Simulation summary

Calculations on B<sub>2</sub>NP (space group P-4m2, no. 115) (ε = +2% along [001], all other strain components zero) with HSE06 hybrid DFT yield a calculated band gap of 1.53 eV.

With B3PW91, we obtain for CaCdHP (space group P6<sub>3</sub>mc, no. 186) a calculated band gap of 2.31 eV.

Calculations on ordered Cd<sub>0.75</sub>Zn<sub>0.25</sub>Te (space group Amm2, no. 38) (uniaxial strain ∥ [100]: +3%) with r2SCAN+rVV10+SOC yield a calculated band gap of 0.88 eV.

Calculations on ThCr2Si2-type LaCo2P2 (space group I4/mmm) (at 6 GPa) with AM05 (remark: doubtful: it relaxed to a cell whose proportions differ from the given one's by over 8%) yield a calculated band gap of 0.00 eV. When LaCo2P2 (I4/mmm) at ambient pressure is measured, the band gap is 0 eV (a metal, no gap).

Calculations on GdO<sub>4</sub>V (space group P4/nbm, no. 125) (uniaxial strain ∥ [110]: -1%) with DFT (PBEsol) yield a calculated band gap of 2.10 eV.

Calculations on Na<sub>2</sub>S<sub>2</sub>Sr (space group P-3m1, no. 164) with HSE06 hybrid DFT yield a calculated band gap of 3.98 eV.

With TASK, we obtain for BN (space group F-43m) a calculated band gap of 5.41 eV. As measured, it has a band gap of 6.4 eV (cubic).

Calculations on epsilon-Ag3Sn (space group Pmmn) (+0.75% uniaxial strain along [010]) with TM yield a calculated band gap of 0.00 eV. When unstrained Ag3Sn (Pmmn) is measured, the band gap is 0 eV (a metal, no gap).

Calculations on RhRu3 (space group P63/mmc) with HSE06 hybrid DFT yield a calculated band gap of 0.00 eV.

With HSE06 hybrid DFT, we obtain for Co<sub>3</sub>GaMg<sub>2</sub> (space group R-3m, no. 166) (-1% biaxial strain parallel to (0001)) a calculated band gap of 0.00 eV.

With HSE06 hybrid DFT, we obtain for LaZnGa (space group Imm2) a calculated band gap of 0.00 eV.

With DFT (PBEsol), we obtain for AlBa<sub>3</sub>Ga<sub>2</sub>La<sub>3</sub>Si<sub>3</sub> (space group C2, no. 5) a calculated band gap of 0.00 eV.

With HSE06 hybrid DFT, we obtain for AgGeO<sub>4</sub>Sc (space group I-4, no. 82) (at the lattice parameters of AgAlGeO<sub>4</sub>) a calculated band gap of 3.33 eV.

With SOGGA, we obtain for rutile GeO2 (space group P42/mnm) (+3.6% shear strain between [001] and [100]) a calculated band gap of 1.64 eV. When unstrained GeO2 (rutile, P42/mnm) is measured, the band gap is 4.68 eV (10 K, optical absorption).

Calculations on ILi<sub>4</sub>N (space group R-3m, no. 166) with DD-RSH-CAM yield a calculated band gap of 3.30 eV.

With HSE06 hybrid DFT, we obtain for ordered Ga<sub>0.75</sub>Al<sub>0.25</sub>N (space group I-42m, no. 121) a calculated band gap of 3.63 eV. Experiment gives Ga0.75Al0.25N (alloy) an optical gap of 4.2 eV (film, nanostructure, 10 K, approximate absorption edge, waveguide layer in GaN quantum dot heterostructure, photoluminescence excitation).

Calculations on CaClO<sub>2</sub>Sb (space group P2<sub>1</sub>/m, no. 11) with HSE06 hybrid DFT yield a calculated band gap of 4.40 eV.

Calculations on ordered Cd<sub>0.25</sub>Zn<sub>0.75</sub>O (space group P-4m2, no. 115) (uniaxial strain ∥ [001]: -1%) with HSE06 hybrid DFT yield a calculated band gap of 1.84 eV. In experiments on Cd0.25Zn0.75O (alloy, P63mc), the band gap is 2.46 eV (film, near-band-edge luminescence).

Calculations on Br<sub>2</sub>CaCl<sub>4</sub>Pb<sub>2</sub> (space group Cm, no. 8) with r2SCAN meta-GGA yield a calculated band gap of 3.90 eV.

With PBEsol+D3, we obtain for ordered Mg<sub>0.75</sub>Cd<sub>0.25</sub>O (space group P3m1, no. 156) (at the lattice parameters of Mg<sub>3</sub>ZnO<sub>4</sub>) a calculated band gap of 1.16 eV.

Calculations on ordered Hf<sub>0.5</sub>Ti<sub>0.5</sub>Si (space group Pmn2<sub>1</sub>, no. 31) with rMS-RPBEl yield a calculated band gap of 0.00 eV.

Calculations on Pb<sub>2</sub>SSnTe<sub>2</sub> (space group P3m1, no. 156) (+0.8% biaxial strain parallel to (0001)) with r2SCAN+rVV10 yield a calculated band gap of 0.53 eV.

With PBEsol+DMFT, we obtain for tetragonal BaCaO6RuSr (space group #82) a calculated band gap of 0.00 eV.

With HSE06 hybrid DFT, we obtain for Sn2SeS3 (space group R-3m) a calculated band gap of 1.63 eV.

With HSE06+D3(BJ), we obtain for rhombohedral Al1 Bi3 S6 (space group #160) (on the lattice of Bi3AlSe6) a calculated band gap of 1.65 eV.

With HSE06 hybrid DFT, we obtain for ordered Mg<sub>0.5</sub>Zn<sub>0.5</sub>Se<sub>0.5</sub>Te<sub>0.5</sub> (space group R3m, no. 160) a calculated band gap of 2.48 eV.

With GW (G0W0 from HSE06), we obtain for Ba3BPO3 (space group P63/mmc) a calculated band gap of 3.08 eV.

Calculations on S<sub>5</sub>TeZr<sub>3</sub> (space group P31m, no. 157) with HISS yield a calculated band gap of 1.67 eV.

Calculations on BaSr3Ni4Si4 (space group I4mm) with HSEsol+SOC yield a calculated band gap of 0.00 eV.

Calculations on ordered Hg<sub>0.5</sub>Zn<sub>0.5</sub>Se<sub>0.75</sub>Te<sub>0.25</sub> (space group C2, no. 5) with HSE06 hybrid DFT yield a calculated band gap of 0.89 eV.

With LC-ωPBE, we obtain for Li<sub>2</sub>S<sub>3</sub>Si (space group Cc, no. 9) a calculated band gap of 9.28 eV.

Calculations on Ba<sub>2</sub>O<sub>6</sub>TaY (space group C2/m, no. 12) with HSE06 hybrid DFT yield a calculated band gap of 5.11 eV. Experimentally, Ba2O6TaY (Fm-3m) has a band gap of 4.6 eV (powder, diffuse reflectance).